DFT results

We ran PBE0@PBE on the (100) surface of rutile GeO2 (P42/mnm) (11.1 Å film) and found that its E_vac − E_VBM is 10.12 eV.
We ran DFT (PBEsol) on a (0001)-oriented surface of hexagonal sodium antimonide (P63/mmc, no. 194) (9.5 Å film) and found that its E_vac − E_VBM is 2.86 eV. In experiments on Na3Sb (P63/mmc), the ionisation energy is 3.1 eV (film, effective photoemission threshold of photocathode).
When a two-dimensional structure of GeSb2SeTe3 (R3m, no. 160) (1 layer) is calculated with rev-vdW-DF2 (remark: doubtful), the E_vac − E_VBM is 5.25 eV.
We ran HSE03 on a two-dimensional structure of InGaSe2 (P-3m1, no. 164) (1 layer) (remark: doubtful) and found that its E_vac − E_VBM is 6.39 eV.
When the (100) surface of PbGeSSe (Pmn21) (4.0 Å film) is calculated with revPBE, the E_vac − E_VBM is 4.58 eV.
We ran r²SCAN+D3(BJ)-ATM on a (11-20)-oriented surface of In4AlN2Sb3 (R3m, no. 160) (4.1 Å film) and found that its E_vac − E_VBM is 5.21 eV.
When a (11-20)-oriented surface of Y3Si2I (P-3m1, no. 164) (4.1 Å film) is calculated with DFT (PBE), the E_vac − E_VBM is 3.37 eV.
We ran DFT (PBE) on a (001)-oriented surface of rock salt tin selenide (12.0 Å film) and found that its E_vac − E_VBM is 4.15 eV. Experimentally, SnSe (orthorhombic (GeS-type, Pnma)) has an ionisation energy of 4.92 eV ((100) face, XPS secondary cut-off).